- Al6P5As [P-4m2], on the lattice of Ga6P5As: B3PW91 computed direct band gap 2.674 eV
- La3TlZn2 [P-3m1]: LDA electronic density of states near the Fermi level (within about 0.4 eV) 0.950 states/eV per atom
- WC-type ZrTe, (101̄0) biaxial strain, ε = +1.6%: LDA (remark: without LO-TO splitting) highest-frequency Γ mode without LO–TO splitting 205 cm^-1
- tetragonal Zn₃BeO₄ [I4̄2m, No. 121]: r2SCAN cell volume per atom 10.3 Å^3/atom
- rhombohedral Zn₄CdSe₂Te₃ [R3m, No. 160], ε_[11̄00] = +1%, uniaxial: HSE06 lowest zone-center optical phonon frequency (negative if imaginary) 27.34 cm^-1
- W3S2Se4 [P3m1], on the lattice of Pt3S2Se4: r²SCAN+rVV10 electronic density of states near the Fermi level (within about 0.2 eV) 0.536 states/eV per atom
- rhombohedral IrNaSe₂ [R3m, No. 160]: PBEsol cell volume per atom 20.7 Å^3/atom
- NiAs-type AlAs [P6₃/mmc, No. 194], ε_[0001] = +2%, uniaxial: LDA (remark: without LO-TO splitting) highest-frequency Γ mode without LO–TO splitting 357 cm^-1 [lab value: unstrained AlAs (zinc blende, F-43m): highest zone-centre phonon 363 cm⁻¹ (Raman)]